DFT results

compound  symmetry  case  expt.  method  remark  result
hexagonal CrNiAs  P-62m, no. 189  -2.4% isotropic strain within the (0001) plane  CrNiAs (P-62m): net moment = 0.37 μB/atom (at 4.2 K, from magnetisation, by an Arrott plot, on a polycrystal)  LAK  -  magnetization M 1.05 μ_B/atom
Ta2O5  I4/mmm  at 7.5 GPa  Ta2O5 (phase not stated): band gap = 4.0 eV (n-type)  HSE06@PBE  -  theoretical band-gap energy 3.61 eV
monoclinic OsFeNi6  C2/m, no. 12  +1.5% isotropic strain within the (001) plane  -  PBE  -  electronic density of states near the Fermi level (within about 0.2 eV) 1.170 states/eV per atom; spin polarization near the Fermi level -17.43 %; largest on-site spin moment 2.943 μB; E_strain 5.270 meV/atom; mean biaxial stress (tension positive) 4.708 GPa
vacancy-ordered double perovskite Rb2SnBr6  Fm-3m  -  -  LDA  doubtful: it includes the strain energy of another functional's geometry  heat of formation -1.50 eV per atom